Compound & Symmetry & Case & experimental value & Functional & Remark & Atomic volume [Å^3/atom] \\
\hline
CuAl$_{2}$ & No. 164 & - & CuAl2 (I4/mcm): volume 14.96 Å³/atom (diffraction) & PBEsol & - & 14.4 \\
AuAgK$_{2}$S$_{2}$ & No. 187 & - & - & r2SCAN+D3(BJ)-ATM & - & 24.2 \\
Cs2RuF6 & P-3m1 & - & - & BLYP & - & 20.3 \\
SiGeS$_{4}$ & No. 17 & - & - & MACE-MPA-0 (machine-learned potential) & - & 24.3 \\
NbZr$_{3}$Si$_{2}$ & No. 63 & - & - & r2SCAN & - & 18.5 \\
AlMg$_{2}$SbN$_{4}$ & No. 31 & - & - & PET-OMat-S+D3(BJ) (machine-learned potential) & - & 12.5 \\
CdPrCsSe$_{3}$ & No. 63 & -1% biaxial strain in the (001) plane & unstrained CdPrCsSe3 (Cmcm): volume 32.43 Å³/atom (153 K, diffraction) & MACE-MPA-0 (machine-learned potential) & - & 34.0 \\
CuNa$_{5}$N$_{2}$ & No. 139 & -0.5% uniaxial strain along [001] & - & MACE-MPA-0 (machine-learned potential) & - & 23.5 \\
GaCo$_{3}$Sc$_{2}$ & No. 166 & - & - & r2SCAN & - & 13.9 \\
Fe3Pt2Pd5 & P4/mmm & - & - & PET-OMat-S (machine-learned potential) & - & 14.2 \\
C4H12F4O2Te2Ge2 & P-1 & at 4.5 GPa & - & r2SCAN+rVV10+SOC & - & 9.8 \\
AgCu$_{3}$Ni$_{6}$Ca$_{2}$ & No. 44 & +1.5% uniaxial strain along [001] & - & MACE-MPA-0 (machine-learned potential) & - & 15.0 \\
Bi$_{2}$Si$_{3}$O$_{9}$ & No. 176 & -2.4% uniaxial strain along [1-100] & - & PET-OMAD-S (machine-learned potential) & - & 13.6 \\
Ta$_{2}$SrBa$_{3}$O$_{9}$ & No. 176 & at 3 GPa & Ta2SrBa3O9 (P63/m) at ambient pressure: volume 16.35 Å³/atom (diffraction) & r2SCAN & - & 16.1 \\
Ni$_{3}$Pd$_{2}$PtCo$_{4}$ & No. 99 & at 20 GPa & - & EAM (force field) & - & 11.2 \\
ZnRb$_{2}$Po$_{2}$ & No. 72 & - & - & PBEsol & - & 40.4 \\
KHg2PSe4 & I222 & - & - & SevenNet-l3i5 (machine-learned potential) & doubtful: it relaxed to a cell whose proportions differ from the given one's by over 8% & 30.4 \\
Cu$_{4}$Ni$_{3}$Co & No. 99 & - & - & MACE-MPA-0 (machine-learned potential) & - & 11.5 \\
AgAu$_{2}$Sb & No. 123 & - & - & MS0 & - & 18.7 \\
HgHO & No. 12 & - & - & vdW-DF2 & - & 19.0 \\
ZrRuFeAl & F-43m & - & - & LDA & - & 13.9 \\
Al$_{3}$Cd$_{4}$MgBa$_{2}$ & No. 115 & - & - & PBEsol & - & 25.6 \\
SrRuTeO6 & P-31c & - & - & PBEsol & - & 14.1 \\
NbZrCN & No. 51 & -0.5% biaxial strain in the (001) plane & - & TM & - & 11.5 \\
C5H7N11O6 & P-1 & at 2 GPa & C5H7N11O6 (P-1) at ambient pressure: volume 9.97 Å³/atom (150 K, diffraction) & r2SCAN+D3(BJ) & - & 8.9 \\
W$_{4}$CrSc & No. 8 & at 1.5 GPa & - & r2SCAN+rVV10 & - & 15.6 \\
MoPd3 & R-3m & - & - & r2SCAN+rVV10 & - & 14.8 \\
C$_{16}$H$_{4}$F$_{6}$P$_{2}$Se$_{2}$ & No. 2 & at 6 GPa & - & rVV10 & - & 10.5 \\
NiLaO$_{3}$ & No. 74 & -4.5% biaxial strain in the (001) plane & unstrained NiLaO3 (R-3c): volume 11.25 Å³/atom (diffraction) & PBEsol & - & 10.4 \\
FeMnYSi$_{2}$ & No. 22 & I-4m2 order & - & PET-OMat-S (machine-learned potential) & - & 15.3 \\
Al$_{3}$Cu$_{6}$NbTi$_{2}$ & No. 123 & -1% biaxial strain in the (001) plane & - & r2SCAN & doubtful & 13.5 \\
CoFe$_{3}$Nb$_{2}$ & No. 194 & - & - & MACE-MPA-0 (machine-learned potential) & - & 13.2 \\